[SevenNet-0 (machine-learned potential)] Hf2LaNaO6 (I-42m, tetragonal), +2% isotropic strain within the (110) plane: cell volume per atom = 13.9 Å3/atom
[r²SCAN+D3(BJ)] In2Ga2Sr (Imm2, orthorhombic), -1.6% isotropic strain within the (010) plane: electronic density of states near the Fermi level (within about 0.2 eV) = 0.279 states/eV per atom
[GGA-PBEsol] NbBSi2 (R3m, rhombohedral), +1.5% isotropic strain within the (0001) plane: out-of-plane strain ε_⊥ for the (0001) orientation = -1.038 %
[r²SCAN] Re2Hf (P63/mmc, hexagonal), +0.75% isotropic strain within the (0001) plane (remark: without LO-TO splitting): highest Γ-point phonon frequency = 243 cm⁻¹
[GGA-PBEsol] CuAsSe2 (R3m, rhombohedral), keeping the CuPSe2 lattice (remark: doubtful: the gap is so narrow that the bands may be crossed or inverted): theoretical smallest direct gap = 0.730 eV
[PBE+D3] zinc-blende HgTe (remark: doubtful: it includes the strain energy of another functional's geometry): relative total energy (P3121 phase taken as zero) = 7.90 meV per atom
[GGA-PBE] W2MoO9 (Cmmm), -2% uniaxial strain along [100] (remark: doubtful: the gap is so narrow that the bands may be inverted): effective mass of electrons = 0.23 m_0
[r²SCAN+rVV10] Sr2ZrTiO6 (P4mm): relative total energy (P4/mmm phase taken as zero) = -2.13 meV per atom
[GGA-PBEsol] YSc2In2N5 (Cm): crystal density = 6.425 g/cm³, mean nearest-neighbour distance = 2.251 Å
[PET-OMAD-S (machine-learned potential)] GeTe (P-6m2): E_f = 0.06 eV atom⁻¹ [experiment: GeTe (R3m): formation enthalpy -32.64 kJ/mol (298 K)]
[MACE-MPA-0 (machine-learned potential)] YbC6 (P63/mmc, hexagonal): E_f = -0.19 eV atom⁻¹
[GGA-PBEsol] A-type La2O3, under uniaxial strain of -0.75% in the [1-100] direction (remark: without LO-TO splitting): highest Γ-point phonon frequency = 439 cm⁻¹ [experiment: unstrained La2O3 (P-3m1): highest zone-centre phonon 408 cm⁻¹ (single crystal, Raman spectroscopy)]
[PW91+U] baddeleyite-type TiO2 (P21/c): harmonic mean of the directional hole effective masses = 1.152 m_0 [experiment: TiO2 (anatase, I41/amd): hole mass 0.8 m_e (298 K)]
[PET-OMat-S (machine-learned potential)] Zn6S5Te (P3m1, trigonal): cell volume per atom = 21.6 Å3/atom
[SevenNet-0 (machine-learned potential)] Ga2InYO6 (R3, rhombohedral), +1% isotropic strain within the (10-10) plane: cell volume per atom = 12.1 Å3/atom
[r²SCAN+rVV10] SnNbS3Se (P3m1, trigonal) (remark: doubtful: it includes the strain energy of another functional's geometry): E_f = -0.79 eV atom⁻¹
[MACE-MPA-0 (machine-learned potential)] HfZrTi2Se8 (Pm): incompressibility = 57 GPa
[GGA-PBE] ordered GaSe0.5S0.5 (Pmn21, orthorhombic): crystal density = 4.024 g/cm³, mean nearest-neighbour distance = 2.397 Å, cell parameter a = 3.811 Å, lattice constant b = 5.821 Å, unit-cell parameter c = 9.317 Å, average Ga-site bond length (4 nearest neighbors) = 2.448 Å
[RPBE] Sn3GeSi2 (Imm2, orthorhombic) (remark: doubtful): electronic density of states near the Fermi level (within about 0.2 eV) = 0.059 states/eV per atom
[DFT-LDA] K2Se3 (Cmc21, orthorhombic), -3% isotropic strain within the (010) plane: lowest optical phonon frequency at Γ (imaginary shown as negative) = 63.24 cm⁻¹
[MACE-MPA-0 (machine-learned potential)] α-cristobalite SiO2 (P41212, tetragonal): cell volume per atom = 15.5 Å3/atom [experiment: volume 14.35 Å³/atom (diffraction)]
[GGA-PBE] MnSiN2 (Pna21, orthorhombic), +1.5% shear, axes [100] and [001]: mean nearest-neighbour distance = 1.835 Å, shortest Mn–neighbor distance in the first coordination shell = 2.077 Å, longest Mn bond length in the first coordination shell = 2.115 Å
[GGA-PBE] Pb3S2Se (P-3m1) (remark: without LO-TO splitting): highest Γ-point phonon frequency = 220 cm⁻¹
[DFT-LDA] pyrochlore Os2Cd2O7, under uniaxial strain of -3% in the [111] direction: electronic density of states near the Fermi level (within about 0.4 eV) = 0.555 states/eV per atom